Calculated properties

PET-OMat-S (machine-learned potential) run on L10 NiFe (space group P4/mmm, no. 123) finished: elastic constant C44 = 121.6 GPa, Poisson's ratio (Hill average) = 0.287, longitudinal speed of sound in a polycrystal = 5.793 km/s, transverse speed of sound in a polycrystal = 3.165 km/s, elastic Debye temperature = 469.8 K [experimental value: NiFe (alloy, Fm-3m): Debye temperature = 419 K (from elastic constants, from low-temperature single-crystal elastic constants)]
DFT (PBE) run on α-cristobalite-like CO2 (space group P41212) finished: elastic constant C44 = 187.8 GPa, Poisson's ratio (Hill average) = 0.108, longitudinal speed of sound in a polycrystal = 9.900 km/s, transverse speed of sound in a polycrystal = 6.562 km/s, elastic Debye temperature = 1078 K [experimental value: CO2 (Pa-3): Poisson's ratio = 0.26 (80 K), longitudinal speed of sound = 2.9 km/s (80 K, sound velocity measurement by Yamashita and Kato), transverse speed of sound = 1.65 km/s (80 K, sound velocity measurement by Yamashita and Kato); CO2 (solid, Pa-3): Debye temperature = 140 K (calorimetric, from low-temperature heat capacity)]
SevenNet-0 (machine-learned potential) run on RuScAl2O6 (space group R3) finished: elastic constant C44 = 73.10 GPa, Poisson's ratio (Hill average) = 0.323, longitudinal speed of sound in a polycrystal = 7.389 km/s, transverse speed of sound in a polycrystal = 3.780 km/s, elastic Debye temperature = 586.8 K
PET-OMat-S (machine-learned potential) run on rhombohedral AgVTe2 (space group R-3m, no. 166) (remark: not the ground state) finished: elastic constant C44 = 9.46 GPa, Poisson's ratio (Hill average) = 0.422, longitudinal speed of sound in a polycrystal = 2.925 km/s, transverse speed of sound in a polycrystal = 1.074 km/s, elastic Debye temperature = 125.5 K
PET-MAD-S 1.6 (machine-learned potential) run on tetragonal ordered AlP0.6As0.4 (space group I-4m2, no. 119) finished: elastic constant C44 = 57.99 GPa, Poisson's ratio (Hill average) = 0.250, Vickers hardness (empirical estimate) = 6.686 GPa, longitudinal speed of sound in a polycrystal = 6.746 km/s, transverse speed of sound in a polycrystal = 3.893 km/s, elastic Debye temperature = 463.0 K
PET-OMat-S (machine-learned potential) run on hexagonal NbAl5 (space group P6322, no. 182) finished: elastic constant C44 = 94.76 GPa, Poisson's ratio (Hill average) = 0.201, longitudinal speed of sound in a polycrystal = 7.357 km/s, transverse speed of sound in a polycrystal = 4.500 km/s, elastic Debye temperature = 583.3 K
rVV10 run on Bi5SbSe2Te7 (space group P3m1) finished: elastic constant C44 = 25.30 GPa, Poisson's ratio (Hill average) = 0.262
MACE-MPA-0 (machine-learned potential) run on Mn6PtNi (space group P4/mmm) finished: elastic constant C44 = 131.6 GPa, Poisson's ratio (Hill average) = 0.198, longitudinal speed of sound in a polycrystal = 4.919 km/s, transverse speed of sound in a polycrystal = 3.019 km/s, elastic Debye temperature = 427.3 K
PET-OMat-S (machine-learned potential) run on hexagonal Ni3Pd (space group P-6m2, no. 187) finished: elastic constant C44 = 47.42 GPa, Poisson's ratio (Hill average) = 0.350, longitudinal speed of sound in a polycrystal = 5.311 km/s, transverse speed of sound in a polycrystal = 2.554 km/s, elastic Debye temperature = 372.0 K
MACE-MPA-0 (machine-learned potential) run on rhombohedral YAl3O6 (space group R3, no. 146) finished: elastic constant C44 = 88.62 GPa, Poisson's ratio (Hill average) = 0.276, longitudinal speed of sound in a polycrystal = 8.384 km/s, transverse speed of sound in a polycrystal = 4.663 km/s, elastic Debye temperature = 720.2 K
RPBE run on rhombohedral ordered Hg0.5Mg0.5Se0.5Te0.5 (space group R3m, no. 160) finished: elastic constant C44 = 9.56 GPa, Poisson's ratio (Hill average) = 0.350, longitudinal speed of sound in a polycrystal = 3.122 km/s, transverse speed of sound in a polycrystal = 1.501 km/s, elastic Debye temperature = 155.3 K
SevenNet-0 (machine-learned potential) run on Zr2CSn MAX phase (space group P63/mmc) finished: elastic constant C44 = 46.73 GPa, Poisson's ratio (Hill average) = 0.343, longitudinal speed of sound in a polycrystal = 5.063 km/s, transverse speed of sound in a polycrystal = 2.475 km/s, elastic Debye temperature = 314.2 K
MACE-MPA-0+D3(BJ) (machine-learned potential) run on trigonal ordered GaTe0.375Se0.375S0.25 (space group P3m1, no. 156) finished: elastic constant C44 = 13.57 GPa
SevenNet-0 (machine-learned potential) run on Pb2SnSe3 (space group P-3m1) finished: elastic constant C44 = 32.24 GPa, Poisson's ratio (Hill average) = 0.310, longitudinal speed of sound in a polycrystal = 3.031 km/s, transverse speed of sound in a polycrystal = 1.591 km/s, elastic Debye temperature = 171.8 K
PET-OMat-S (machine-learned potential) run on tetragonal ordered Zn2Sn0.25Si0.25Ge0.5 (space group I4/mmm, no. 139) finished: elastic constant C44 = 14.97 GPa
DFT (LDA) run on cubic Co2P (dicobalt phosphide) (space group Fm-3m, no. 225) finished: elastic constant C44 = 100.6 GPa, Poisson's ratio (Hill average) = 0.298, longitudinal speed of sound in a polycrystal = 7.530 km/s, transverse speed of sound in a polycrystal = 4.039 km/s, elastic Debye temperature = 606.5 K
PET-OMat-S (machine-learned potential) run on GeC (space group R-3m) finished: elastic constant C44 = 104.5 GPa
DFT (r2SCAN) run on W (space group Im-3m) finished: elastic constant C44 = 150.5 GPa, Poisson's ratio (Hill average) = 0.282, longitudinal speed of sound in a polycrystal = 5.239 km/s, transverse speed of sound in a polycrystal = 2.886 km/s, elastic Debye temperature = 380.3 K [experimental value: C44 = 160 GPa (bcc), Poisson's ratio = 0.28 (bcc), longitudinal speed of sound = 5.2 km/s (isotropic material), transverse speed of sound = 2890 m/s (298 K, annealed), Debye temperature = 400 K (bcc)]
MACE-MPA-0 (machine-learned potential) run on hexagonal Ta2VN3 (space group P-62m, no. 189) finished: elastic constant C44 = 97.16 GPa, Poisson's ratio (Hill average) = 0.445
MACE-MPA-0 (machine-learned potential) run on tetragonal Ba2HfPbO6 (space group P4/mmm, no. 123) finished: elastic constant C44 = 64.52 GPa
PET-MAD-S 1.6 (machine-learned potential) run on Hg6S2Se3Te (space group P3m1), on the lattice of Cd6S2Se3Te finished: elastic constant C44 = 9.58 GPa, Poisson's ratio (Hill average) = 0.395, longitudinal speed of sound in a polycrystal = 2.982 km/s, transverse speed of sound in a polycrystal = 1.243 km/s, elastic Debye temperature = 136.9 K
DFT (PBE) run on tetragonal MgSnTe2 (space group P4/mmm, no. 123) finished: elastic constant C44 = 17.48 GPa, Poisson's ratio (Hill average) = 0.251, longitudinal speed of sound in a polycrystal = 3.742 km/s, transverse speed of sound in a polycrystal = 2.159 km/s, elastic Debye temperature = 229.6 K
PET-MAD-S 1.6+D3(BJ) (machine-learned potential) run on YAlN2 (space group R-3m) finished: elastic constant C44 = 121.8 GPa
PET-MAD-S 1.6 (machine-learned potential) run on tetragonal Na2TiCrO6 (space group P4/mmm, no. 123) finished: elastic constant C44 = 76.75 GPa, Poisson's ratio (Hill average) = 0.261, longitudinal speed of sound in a polycrystal = 9.088 km/s, transverse speed of sound in a polycrystal = 5.171 km/s, elastic Debye temperature = 778.5 K
MACE-MPA-0 (machine-learned potential) run on tetragonal InPbS2 (space group P4/mmm, no. 123) finished: elastic constant C44 = 13.06 GPa, Poisson's ratio (Hill average) = 0.331, longitudinal speed of sound in a polycrystal = 3.586 km/s, transverse speed of sound in a polycrystal = 1.804 km/s, elastic Debye temperature = 205.5 K
DFT (PBE) run on trigonal Zn5HgSe2Te4 (space group P3m1, no. 156) (remark: doubtful) finished: elastic constant C44 = 17.00 GPa, Poisson's ratio (Hill average) = 0.319, longitudinal speed of sound in a polycrystal = 3.438 km/s, transverse speed of sound in a polycrystal = 1.774 km/s, elastic Debye temperature = 193.2 K
PET-OMat-S (machine-learned potential) run on hexagonal CuCo2Ni (space group P-6m2, no. 187) finished: elastic constant C44 = 58.94 GPa, Poisson's ratio (Hill average) = 0.322, longitudinal speed of sound in a polycrystal = 5.641 km/s, transverse speed of sound in a polycrystal = 2.889 km/s, elastic Debye temperature = 432.2 K
PET-MAD-S 1.6 (machine-learned potential) run on trigonal CaCd2As2 (space group P-3m1, no. 164), on the lattice of CaCd2P2 finished: elastic constant C44 = 32.34 GPa, Poisson's ratio (Hill average) = 0.291, longitudinal speed of sound in a polycrystal = 4.340 km/s, transverse speed of sound in a polycrystal = 2.356 km/s, elastic Debye temperature = 277.5 K
MACE-MPA-0 (machine-learned potential) run on Fe3Mn6GeSi2 (space group P-3m1) finished: elastic constant C44 = 62.18 GPa
SevenNet-0 (machine-learned potential) run on tetragonal Pb2TiCrO6 (space group P4/mmm, no. 123) finished: elastic constant C44 = 73.17 GPa
DFT (PBE) run on fcc copper finished: elastic constant C44 = 74.13 GPa, Poisson's ratio (Hill average) = 0.340, longitudinal speed of sound in a polycrystal = 4.780 km/s, transverse speed of sound in a polycrystal = 2.352 km/s, elastic Debye temperature = 341.6 K [experimental value: C44 = 75 GPa (from elastic measurements), Poisson's ratio = 0.34 (fcc, 293 K), longitudinal speed of sound = 4.726 km/s (298 K), transverse speed of sound = 2245 m/s (polycrystal, unstressed, polarized perpendicular to later stress axis, EMAR), Debye temperature = 320 K (calorimetric)]
PBE+D3 run on double perovskite Cs2AgInBr6 (space group Fm-3m) finished: elastic constant C44 = 11.87 GPa, Poisson's ratio (Hill average) = 0.324